Simulation summary

* Zn3Bi2 (Pn-3m): LDA volume per atom 26.1 Å3/atom
* bismuth oxyfluoride (Fddd): r²SCAN volume per atom 15.6 Å3/atom [lab value: BiOF (P4/nmm): volume = 14.66 Å³/atom (diffraction)]
* W2S3Se, sheet, +4% biaxial strain in its plane: GGA-PBEsol electron effective mass 0.27 m₀
* wurtzite cadmium selenide (P63mc), -1.5% uniaxial strain along [11-20]: LDA mean transverse strain ε_trans 0.541 %